cubic BSb / AM05 / unit-cell edge length a: 5.220 angstrom
NiO4W (space group P2/c, monoclinic) / DFT-LDA / static dielectric constant ε_0: 24.1; vs observed: static permittivity 13.3 (wolframite, ceramic, at microwave frequency)
HfAu2 (space group I4/mmm) / r²SCAN0 / total magnetic moment per atom: 0.10 μB per atom
Sr2Nb2O7 (space group Cmc21) / DFT-LDA / calculated smallest direct band-gap energy E_g,dir: 2.80 eV; vs observed: band gap 3.9 eV (layered perovskite)
scheelite-type GeHfO4 / r²SCAN+rVV10 / heat of formation: -2.90 eV per atom
Al2SiO4(OH)2 (space group Pnma) / revTPSS / unit-cell edge length a: 8.989 angstrom / lattice parameter b: 8.561 angstrom / cell parameter along the c axis: 4.688 angstrom
rutile O2Sn, geometry: r2SCAN / r²SCAN with independent particles and G0W0's gap, where absorption reaches 1 per μm / calculated E_g^opt: 4.09 eV; vs observed: band gap 3.7 eV (rutile, 0 K)
CSnZr2 MAX phase (space group P6_3/mmc, hexagonal) / HSEsol / stiffness matrix element C33: 256 GPa / stiffness matrix element C44: 105 GPa / stiffness matrix element C66: 94.5 GPa
scheelite-type PbWO4 (space group I41/a) / optB86b-vdW / unit-cell edge length a: 5.483 angstrom / cell parameter along the c axis: 12.060 angstrom; vs observed: a = 5.44, c = 12.01 Å (tetragonal)
Eu2O6S (space group C2/c, monoclinic) / rVV10 / unit-cell edge length a: 13.836 angstrom / lattice parameter b: 4.238 angstrom / cell parameter along the c axis: 8.225 angstrom / unit cell parameter beta: 107.57 °
covellite CuS (space group P6_3/mmc, hexagonal) / SCAN / calculated VBM–CBM gap: 0.00 eV
B12Zr (space group Fm-3m, cubic) / rev-vdW-DF2 / unit-cell edge length a: 7.392 angstrom; vs observed: a = 7.41 Å (D2f)
CSTi2 (space group P6_3/mmc, hexagonal) / LAK / stiffness matrix element C33: 374 GPa / stiffness matrix element C44: 159 GPa / stiffness matrix element C66: 124 GPa
B27 SiTi / DFT (PBE) / heat of formation: -0.77 eV per atom; vs observed: formation enthalpy -39.2 kcal/mol (orthorhombic)
ferroelectric NNaO2 / vdW-DF-cx / unit-cell edge length a: 3.580 angstrom / lattice parameter b: 5.467 angstrom / cell parameter along the c axis: 5.594 angstrom; vs observed: a = 3.502, b = 5.379, c = 5.521 Å (30 K, diffraction, on the paper's own axes)
BaAg2SnS4 (space group I222) / DFT (PBEsol) / unit-cell edge length a: 6.763 angstrom / lattice parameter b: 7.105 angstrom / cell parameter along the c axis: 8.083 angstrom; vs observed: a = 6.885, b = 7.122, c = 8.136 Å (single crystal, single-crystal X-ray diffraction, on the paper's own axes)
AgIn3K2Se6 (space group C2/c, monoclinic) / BLYP / calculated VBM–CBM gap: 0.88 eV
ZrI3 (space group Pmmn) / B3LYP (remark: it relaxed far from the starting structure) / heat of formation: -1.18 eV per atom; vs observed: ZrI3 (phase not stated): formation enthalpy -397.48 kJ/mol (298 K)
AlAs / r²SCAN0 / unit-cell edge length a: 5.657 angstrom; vs observed: a = 5.66 Å (298 K)
sulvanite Cu3NbS4 (space group P-43m, cubic) / r²SCANh / cell volume per atom: 20.8 Å³/atom; vs observed: volume 20.80 Å³/atom (294 K, diffraction)
cubic CaTiO3 (space group Pm-3m) / DFT (PBEsol) / unit-cell edge length a: 3.841 angstrom; vs observed: a = 3.81 Å (E2_1 (perovskite type), listed as cubic, diffraction)
Ag3VO4 (space group C2/c) / BEEF-vdW / unit-cell edge length a: 10.719 angstrom / lattice parameter b: 5.150 angstrom / cell parameter along the c axis: 10.343 angstrom / unit cell parameter beta: 116.55 °; vs observed: a = 10.188, b = 4.975, c = 10.201 Å (single crystal, 153 K, single-crystal X-ray diffraction, on the paper's own axes)
CuLaOS (space group P4/nmm, tetragonal), geometry: r2SCAN / CAM-B3LYP / calculated smallest direct band-gap energy E_g,dir: 5.81 eV; vs observed: band gap 3.1 eV (ZrCuSiAs type, direct)
BaCuFS (space group P4/nmm, tetragonal) / B3LYP / calculated smallest direct band-gap energy E_g,dir: 3.18 eV; vs observed: optical gap 3.2 eV (at about 300 K)